At the r2SCAN level, Pb2TeS (P4/mmm) (remark: doubtful: it includes the strain energy of another functional's geometry) shows an energy of formation of -0.49 eV/atom.

At the PBE level, a neutral Ge-on-Si antisite (site 2 of 2) in GeSi3O8 (Cmmm) (24-atom cell, from the pure elements) shows a defect formation energy of 3.03 eV.

At the PET-OMat-S (machine-learned potential) level, Ga2AlAs2Sb (No. 8) (remark: without LO-TO splitting) shows a top optical phonon of 338 cm-1.

At the PBEsol level, a Zn atom occupying a Cu lattice site in CuZr2 (No. 139) (1 of 9 replaced) shows a lattice constant a of 3.199 Å, a lattice constant c of 11.04 Å, a mean distance from the doped site to its 12 nearest neighbours of 2.960 Å and a change in volume per atom of 0.569 %.

At the PBEsol level, a (0001)-oriented film of VSi2 (around 8 Å in thickness) shows a net moment of 0.21 μB/atom.

Experimentally, WSSe (alloy, P63/mmc) has an optical gap of 1.77 eV (1 layer, micro-photoluminescence peak). At the PBE+D3(BJ) level, an isolated sheet of WSSe (No. 164) (2-layer) shows a calculated smallest direct gap of 1.197 eV.

According to rVV10, Si has a highest zone-centre vibration of the computed cell of 498.9 cm⁻¹.

According to PBE, a neutral N vacancy in ferroelectric NaNO2 (relative to the pure elements, supercell of 32 atoms) has a defect formation energy of 1.46 eV.